First-principles data

r2SCAN predicts that cristobalite SiO2 (P41212, No. 92) has a density at 300 K of 2.28 g/cc, a static bulk modulus of 14 GPa, an inverse compressibility at 0 K of 15 GPa, an inverse compressibility at 300 K of 15 GPa, a constant-pressure heat capacity at 300 K of 44.4 J/(mol K) and a specific heat (300 K) of 0.740 J/g·K. In the lab, SiO2 (P41212) shows a density of 2.26 g/cm³ (cristobalite, X-ray density, phase in fly ash sintered at 1200 C, X-ray diffraction), a bulk modulus of 16.4 GPa (single crystal, Brillouin scattering) and a heat capacity of 45 J/(mol K) (low cristobalite, 298 K).